First-principles data

| compound | space group | case | method | remark | result | measured |
|---|---|---|---|---|---|---|
| Heusler Ni2MnSn | No. 225 | - | optB88-vdW | - | mean atomic volume 13.8 A^3/atom | volume 13.91 Å³/atom (diffraction) |
| BiTeCl | No. 186 | structure from r2SCAN with the rVV10 vdW correction | PBE0 | - | computed band gap Eg 2.42 eV | band gap 0.7 eV (polar hexagonal layered, optical spectroscopy) |
| cubic BaF2 | - | - | RPBE | - | G_iso 21.5 GPa; isotropic modulus of elasticity E 55.6 GPa; Poisson's ratio of a randomly oriented polycrystal 0.296; elastic stiffness constant C11 78.5 GPa; elastic stiffness constant C12 28.8 GPa; elastic stiffness constant C13 28.8 GPa | shear modulus 25 GPa (cubic, 293 K, polycrystal average from single-crystal data), Young's modulus 65.6 GPa, Poisson's ratio 0.307 (298 K, Hill average of single-crystal elastic constants), C11 90.7 GPa (frankdicksonite, single crystal, 298 K), C12 41 GPa (frankdicksonite, single crystal, 298 K) |
| SmBiW2O9 | No. 62 | - | PBE+D3 | - | unit-cell edge length a 32.624 angstrom; unit cell dimension b 5.694 angstrom; c-axis lattice parameter 3.998 angstrom | a = 32.38, b = 5.664, c = 3.996 Å (293 K, diffraction, on the paper's own axes) |
| YNi2B2C | No. 139 | - | RPBE | - | mean atomic volume 11.1 A^3/atom | - |
| CsCl-type TlBr | No. 221 | - | optB86b-vdW | - | G_iso 11.3 GPa; isotropic modulus of elasticity E 29.4 GPa; Poisson's ratio of a randomly oriented polycrystal 0.307; elastic stiffness constant C11 42.4 GPa; elastic stiffness constant C12 16.9 GPa; elastic stiffness constant C13 16.9 GPa | shear modulus 8.7 GPa, Young's modulus 23 GPa, Poisson's ratio 0.33, C11 37.8 GPa (cubic, single crystal, 293 K), C12 14.98 GPa (single crystal, 300 K) |
| rutile FeF2 | P42/mnm | - | r²SCAN0 | - | computed smallest direct band-gap energy Eg,dir 4.90 eV | - |
| Sr2Co2O5 | Ima2 | - | PBE+D3 | - | magnetic moment 0.13 Bohr magnetons per atom | - |
| B2 HfRu | No. 221 | - | RPBE | - | formation enthalpy -0.77 eV per atom | formation enthalpy -183.6 kJ/mol (calorimetry) |
| double perovskite Cs2NaFeCl6 | No. 225 | - | PBE0 | - | mean atomic volume 28.4 A^3/atom | volume 27.64 Å³/atom (300 K, diffraction) |
| scheelite-type BaMoO4 | I41/a | on the r2SCAN structure | evGW0 | - | computed smallest direct band-gap energy Eg,dir 6.97 eV | optical gap 4.5 eV (scheelite, powder, ball-milled 5 h at 500 rpm, crystallite size 24 nm, UV-Vis absorption) |
| hexagonal Laves phase YOs2 | - | - | r²SCAN+rVV10 | - | unit-cell edge length a 5.257 angstrom; c-axis lattice parameter 8.883 angstrom | a = 5.307, c = 8.786 Å (MgZn2 type (C14)) |
| Li2In2GeS6 | No. 9 | - | B3LYP | - | formation enthalpy -0.92 eV per atom | - |
| Cs2Sb | No. 62 | - | optB86b-vdW | - | computed band gap Eg 0.34 eV | - |
| vacancy-ordered double perovskite Cs2TeI6 | - | - | LDA | - | mean atomic volume 40.5 A^3/atom | - |
| K2Ce(PO4)2 | No. 141 | - | r²SCANh | - | unit-cell edge length a 6.833 angstrom; c-axis lattice parameter 17.674 angstrom | a = 7.032, c = 16.68 Å (diffraction) |
| TiCl4 | P21/c | - | revTPSS | it relaxed far from the starting structure | mean atomic volume 52.3 A^3/atom | volume 29.62 Å³/atom (150 K, diffraction) |
| K4Nb6O17 | Pna21 | - | BLYP | without LO-TO splitting | highest Γ-point phonon frequency 870 cm-1 | - |
| marcasite-type OsSb2 | - | single point on the r2SCAN geometry | G0W0@r²SCAN | - | computed band gap Eg 0.86 eV | optical gap 0.21 eV (at 298 K, by diffuse reflectance) |
| H4B2O4 | P21/c | - | optB86b-vdW | - | formation enthalpy -1.41 eV per atom | H4B2O4 (phase not stated): formation enthalpy -1410 kJ/mol, or -1.461 eV/atom (single crystal, 298.15 K, solution reaction calorimetry) |
| black orthorhombic CsPbI3 | - | - | r²SCAN, corrected for spin-orbit coupling | - | computed smallest direct band-gap energy Eg,dir 0.96 eV | - |
| 1T-VSe2 | - | - | r²SCANh | - | local spin moment on V 1.33 μB | - |
| chalcopyrite CuGaSe2 | - | - | vdW-DF2 | - | longitudinal sound velocity 4.00 km s⁻¹; transverse sound velocity vt 2.19 km s⁻¹; θ_Debye 246 K | Debye temperature 275 K (chalcopyrite) |
| cotunnite-type PbBr2 | No. 62 | structure from r2SCAN with the rVV10 vdW correction | CAM-B3LYP | - | computed band gap Eg 6.75 eV | band gap 4.1 eV (8 K, two-photon excitation spectroscopy) |